First-principles data

When In$_{2}$Pt in Fm$\bar{3}$m is calculated with PBEsol, the average volume per atom is 21.6 Å³ per atom. Measurements on it find a volume of 21.48 Å³/atom (diffraction).
We ran PBEsol+U on wurtzite zinc(II) selenide in P6$_{3}$mc and found that its average volume per atom is 22.5 Å³ per atom. As measured, it has a volume of 22.39 Å³/atom (diffraction).
We ran r2SCAN on BaAsH in P2$_{1}$/m and found that its average volume per atom is 26.5 Å³ per atom.
We ran rVV10 on CdSr$_{2}$I$_{6}$ in C2/m and found that its average volume per atom is 42.3 Å³ per atom.